First-principles data

Experiment gives LiCu3TiS4 (P-43m) a band gap of 2.23 eV (powder, diffuse reflectance).
Q: What does G0W0 from HSE06 give for LiCu$_3$TiS$_4$ (P-43m, cubic) (on the r2SCAN structure)?
A: The calculated bandgap energy is 2.85 eV.

Q: What does G0W0 from r²SCAN give for Cu$_2$ZnSnS$_4$ (CZTS) (I-4, tetragonal) (on the r2SCAN structure)?
A: The calculated bandgap energy is 1.18 eV.